According to PET-OMat-S (machine-learned potential), Ag2CO3 (silver carbonate) (C2/c, no. 15) has a V/N of 14.7 A^3/atom. Measurements on Ag2CO3 (P21/m) find a volume of 12.57 Å³/atom (diffraction).
At the rev-vdW-DF2 level, FeCl2 (ferrous chloride) (C2/m, no. 12) (remark: not the ground state) shows a shortest Cl–X distance (X in the first shell) of 2.449 Å and a longest Cl bond length in the first coordination shell of 2.460 Å.
At the PET-MAD-S 1.6 (machine-learned potential) level, GaAl2As3 (I-4m2, no. 119) (in the unit cell of GaAl2P3) shows a VRH shear modulus G of 41.25 GPa, a Hill Young's modulus EH of 110.1 GPa, an elastic stiffness coefficient c11 of 176.4 GPa, an elastic stiffness coefficient c12 of 61.45 GPa, an elastic stiffness coefficient c13 of 93.60 GPa and an elastic stiffness coefficient c33 of 144.4 GPa.
At the MACE-MPA-0+D3(BJ) (machine-learned potential) level, K8SeO3 (Pm-3m, no. 221) shows a V/N of 25.4 A^3/atom.